Calculated properties

At the r2SCAN meta-GGA level, Gd<sub>2</sub>Ca<sub>2</sub>O<sub>5</sub> in C2/m, No. 12 (remark: the magnetic order is undecided) shows a maximum atomic magnetic moment μ<sub>max</sub> of 6.86 μ_B, a saturation magnetic polarisation J<sub>s</sub> of 0.00 T and an E(lowest non-FM order) − E(FM) of -2 meV per magnetic atom. According to r²SCAN+U, RbFeO2 in P21 has a maximum atomic magnetic moment μ<sub>max</sub> of 3.71 μ_B, a saturation magnetic polarisation J<sub>s</sub> of 0.00 T and an E(lowest non-FM order) − E(FM) of -297 meV per magnetic atom. Experiment gives RbFeO2 (Pbca) an ordered moment of 3.925 μB (for Fe, neutron powder diffraction). According to r²SCAN+rVV10, MnS in P-3m1 has a maximum atomic magnetic moment μ<sub>max</sub> of 4.16 μ_B, a saturation magnetic polarisation J<sub>s</sub> of 0.00 T and an E(lowest non-FM order) − E(FM) of -158 meV per magnetic atom. As measured, MnS (α, Fm-3m) has an ordered moment of 5 μB (for Mn, low temperature, neutron diffraction). According to r2SCAN meta-GGA, NiTi<sub>2</sub>B<sub>3</sub> in P-3m1, No. 164 has a maximum atomic magnetic moment μ<sub>max</sub> of 0.38 μ_B, a saturation magnetic polarisation J<sub>s</sub> of 0.00 T, a magnitude of the spin polarisation P at the Fermi energy of 0.00 % and an E(lowest non-FM order) − E(FM) of -5 meV per magnetic atom. According to r²SCAN+rVV10, WMn<sub>4</sub>Cu<sub>2</sub>Te<sub>8</sub> in P-42m, No. 111 has a maximum atomic magnetic moment μ<sub>max</sub> of 4.10 μ_B, a saturation magnetic polarisation J<sub>s</sub> of 0.00 T and an E(lowest non-FM order) − E(FM) of -437 meV per magnetic atom. At the r2SCAN meta-GGA level, AlZnFe<sub>2</sub> in I4/mmm, No. 139 shows a maximum atomic magnetic moment μ<sub>max</sub> of 2.70 μ_B, a saturation magnetic polarisation J<sub>s</sub> of 0.00 T, a magnitude of the spin polarisation P at the Fermi energy of 0.00 % and an E(lowest non-FM order) − E(FM) of -52.2 meV per magnetic atom. At the r2SCAN meta-GGA level, La10ThCoNiSb11 in P1 (remark: the magnetic order is undecided) shows a maximum atomic magnetic moment μ<sub>max</sub> of 1.23 μ_B, a saturation magnetic polarisation J<sub>s</sub> of 0.01 T, a magnitude of the spin polarisation P at the Fermi energy of 10 % and an E(lowest non-FM order) − E(FM) of 0.0 meV per magnetic atom. At the r2SCAN meta-GGA level, Mn<sub>2</sub>TaB<sub>4</sub> in Immm, No. 71 shows a maximum atomic magnetic moment μ<sub>max</sub> of 2.36 μ_B, a saturation magnetic polarisation J<sub>s</sub> of 0.88 T, a magnitude of the spin polarisation P at the Fermi energy of 19 % and an E(lowest non-FM order) − E(FM) of 61 meV per magnetic atom. At the r²SCAN+rVV10 level, Pb<sub>2</sub>FeSb in P2<sub>1</sub>/m, No. 11 shows a maximum atomic magnetic moment μ<sub>max</sub> of 2.45 μ_B, a saturation magnetic polarisation J<sub>s</sub> of 0.00 T, a magnitude of the spin polarisation P at the Fermi energy of 0.00 % and an E(lowest non-FM order) − E(FM) of -19 meV per magnetic atom. According to r2SCAN meta-GGA, MnW<sub>4</sub>Si<sub>2</sub> in C2/m, No. 12 has a maximum atomic magnetic moment μ<sub>max</sub> of 2.59 μ_B, a saturation magnetic polarisation J<sub>s</sub> of 0.00 T, a magnitude of the spin polarisation P at the Fermi energy of 0.00 % and an E(lowest non-FM order) − E(FM) of -68 meV per magnetic atom. According to DFT (PBEsol), MnIr in P4/mmm has a maximum atomic magnetic moment μ<sub>max</sub> of 2.58 μ_B, a saturation magnetic polarisation J<sub>s</sub> of 0.00 T, a magnitude of the spin polarisation P at the Fermi energy of 0.00 % and an E(lowest non-FM order) − E(FM) of -297 meV per magnetic atom. At the r2SCAN meta-GGA level, K2Co2O5 in Cmcm shows a maximum atomic magnetic moment μ<sub>max</sub> of 2.66 μ_B, a saturation magnetic polarisation J<sub>s</sub> of 0.00 T and an E(lowest non-FM order) − E(FM) of -587.9 meV per magnetic atom. According to r2SCAN meta-GGA, AlFeB in Cmcm, No. 63 has a maximum atomic magnetic moment μ<sub>max</sub> of 1.54 μ_B, a saturation magnetic polarisation J<sub>s</sub> of 0.57 T, a magnitude of the spin polarisation P at the Fermi energy of 20 % and an E(lowest non-FM order) − E(FM) of 33 meV per magnetic atom. According to r2SCAN meta-GGA, Ni4Pd7Zn in P4/mmm has a maximum atomic magnetic moment μ<sub>max</sub> of 1.01 μ_B, a saturation magnetic polarisation J<sub>s</sub> of 0.38 T, a magnitude of the spin polarisation P at the Fermi energy of 80 % and an E(lowest non-FM order) − E(FM) of 6 meV per magnetic atom. At the r²SCAN+U level, Co<sub>3</sub>CuO<sub>4</sub> in P-4m2, No. 115 shows a maximum atomic magnetic moment μ<sub>max</sub> of 2.43 μ_B, a saturation magnetic polarisation J<sub>s</sub> of 0.00 T and an E(lowest non-FM order) − E(FM) of -73 meV per magnetic atom. According to r2SCAN meta-GGA, IrFeY in P4<sub>1</sub>22, No. 91 has a maximum atomic magnetic moment μ<sub>max</sub> of 2.91 μ_B, a saturation magnetic polarisation J<sub>s</sub> of 0.59 T, a magnitude of the spin polarisation P at the Fermi energy of 20 % and an E(lowest non-FM order) − E(FM) of 14.4 meV per magnetic atom. At the r²SCAN+rVV10 level, Gd2SnO4 in Immm shows a maximum atomic magnetic moment μ<sub>max</sub> of 6.85 μ_B, a saturation magnetic polarisation J<sub>s</sub> of 0.00 T and an E(lowest non-FM order) − E(FM) of -3 meV per magnetic atom. At the r2SCAN meta-GGA level, Pd<sub>7</sub>Ni in Fm-3m, No. 225 shows a maximum atomic magnetic moment μ<sub>max</sub> of 1.14 μ_B, a saturation magnetic polarisation J<sub>s</sub> of 0.34 T, a magnitude of the spin polarisation P at the Fermi energy of 70 % and an E(lowest non-FM order) − E(FM) of 49 meV per magnetic atom. According to r²SCAN+rVV10, BiNi<sub>2</sub>Mn in P2<sub>1</sub>/m, No. 11 (remark: the magnetic order is undecided) has a maximum atomic magnetic moment μ<sub>max</sub> of 3.64 μ_B, a saturation magnetic polarisation J<sub>s</sub> of 0.84 T, a magnitude of the spin polarisation P at the Fermi energy of 7 % and an E(lowest non-FM order) − E(FM) of 0.0 meV per magnetic atom. At the r2SCAN meta-GGA level, IrNi<sub>2</sub>Cr in I-4m2, No. 119 shows a maximum atomic magnetic moment μ<sub>max</sub> of 2.25 μ_B, a saturation magnetic polarisation J<sub>s</sub> of 0.00 T, a magnitude of the spin polarisation P at the Fermi energy of 0.00 % and an E(lowest non-FM order) − E(FM) of -10 meV per magnetic atom. According to r2SCAN meta-GGA, Mo<sub>3</sub>CoS<sub>8</sub> in P3m1, No. 156 (remark: the magnetic order is undecided) has a maximum atomic magnetic moment μ<sub>max</sub> of 0.26 μ_B, a saturation magnetic polarisation J<sub>s</sub> of 0.00 T, a magnitude of the spin polarisation P at the Fermi energy of 0.00 % and an E(lowest non-FM order) − E(FM) of -2 meV per magnetic atom. At the r²SCAN+U level, MoTaO<sub>5</sub> in C2/c, No. 15 (remark: the magnetic order is undecided) shows a maximum atomic magnetic moment μ<sub>max</sub> of 0.54 μ_B, a saturation magnetic polarisation J<sub>s</sub> of 0.14 T and an E(lowest non-FM order) − E(FM) of 0.0 meV per magnetic atom. According to r2SCAN meta-GGA, CuMoCa<sub>2</sub> in Cmcm, No. 63 has a maximum atomic magnetic moment μ<sub>max</sub> of 0.07 μ_B, a saturation magnetic polarisation J<sub>s</sub> of 0.00 T, a magnitude of the spin polarisation P at the Fermi energy of 1 % and an E(lowest non-FM order) − E(FM) of 15 meV per magnetic atom. At the r²SCAN+rVV10 level, Y2TaTe5 in P312 (remark: the magnetic order is undecided) shows a maximum atomic magnetic moment μ<sub>max</sub> of 0.37 μ_B, a saturation magnetic polarisation J<sub>s</sub> of 0.00 T and an E(lowest non-FM order) − E(FM) of -3 meV per magnetic atom.